formula; space group; system; experimental value; theory; remark; result
ordered Sn0.0625Ge0.9375; P3m1; neutral tin self-interstitial, 48-atom simulation cell, Sn-rich chemical potentials; -; SevenNet-l3i5 (machine-learned potential); -; ΔEf 2.10 eV
NbMo2(100) surface; Fmmm; 4.8-Å-thick slab; -; DFT (r2SCAN); -; WF 3.87 eV
GeSi5(100) surface; Imm2; film thickness: 7.8 Å, termination: H; -; DFT (LDA); -; computed VBM–CBM gap 1.13 eV
Li2Pt3B(001) surface; P4_332; 6.8-Å-thick slab; -; BLYP; -; WF 4.05 eV
BaCl2; -; (001) film, about 9 Å thick, with Br for the outermost Cl; -; hybrid DFT (HSE06); -; computed direct gap Eg,dir 6.219 eV
Zn2AsBr(11-20) surface; R3m; 4.1-Å-thick slab; -; hybrid DFT (HSE06); -; valence band maximum below the vacuum level 6.19 eV
TaWGe4; Cmmm; -; -; WC; doubtful: it includes the strain energy of another functional's geometry; enthalpy of formation -0.09 eV atom⁻¹
rock-salt TiC(001) surface; -; 8.6-Å-thick slab; TiC (Fm-3m): mean surface energy = 1.19 J/m² (polycrystal); DFT-PBE; -; E_surf 1.66 J/m²
ordered Si0.5Ge0.125Sn0.375; P2; -; -; LAK; -; DOS near EF (about ±0.4 eV) 0.025 states/eV per atom
AlB2-type TaB2(11-20) surface; P6/mmm; 6.2-Å-thick slab; -; DFT-PBEsol; -; E_surf 2.69 J/m²
InAl5N6; P3m1; C substituting for N (site 4 of 6), 16.7% C; -; DFT-PBEsol; doubtful; "total magnetization of the cell 0.181 Bohr magnetons; largest atomic spin magnetic moment 0.082 Bohr magnetons"
ordered Cd0.5Mg0.5Te(11-20) surface; P3m1; 4.6-Å-thick slab; -; DFT-PBE; -; valence band maximum below the vacuum level 5.79 eV
ZnO(10-10) surface; -; 5.7-Å-thick slab; bulk ZnO (P63mc): band gap = 3.37 eV (powder, 10 K, photoluminescence); GLLB-SC; -; computed direct gap Eg,dir 3.062 eV
W5Re2; C2/m; -; -; EAM (force field); -; compression modulus 427 GPa
BaSrPt10; P6/mmm; -; -; DFT-PBE; -; "DOS near EF (about ±0.4 eV) 0.744 states/eV per atom; excess enthalpy over a mechanical mixture of P6/mmm BaPt5 and P6/mmm SrPt5 3.189 meV/atom"
SnSSe; Pm; sheet, number of layers: 1; -; HSE06@PBE; -; CBM depth below vacuum 5.02 eV
YScInN3; I4mm; -; -; PET-MAD-S 1.6+D3(BJ) (machine-learned potential); -; compression modulus 179 GPa
Al2PSb; Ima2; As substituting for P (site 2 of 2), 1 in 8; -; DFT-PBE; -; substitution energy E_sub 0.14 eV
ZnGeCSe(11-20) surface; R3m; 3.5-Å-thick slab; -; DFT-PBE; -; CBM depth below vacuum 3.59 eV
Pt3Se4S2; R3; sheet, 1 layer; -; optB88-vdW; -; enthalpy of formation -0.31 eV atom⁻¹
TiB; Pnma; -; -; DFT (r2SCAN); -; DOS near EF (about ±0.2 eV) 0.449 states/eV per atom
Ga2AlP2As(100) surface; I-4m2; 3.9-Å-thick slab; -; DFT-PBEsol; -; valence band maximum below the vacuum level 5.46 eV
Pb2SnS2Se; P3m1; -; -; DFT-PBE; doubtful: the gap is so narrow that the bands may be inverted; me* 0.14 mₑ
fluorite-type CoSi2; -; -; volume = 12.87 Å³/atom (diffraction); DFT-PBEsol; -; average volume per atom 12.5 A^3/atom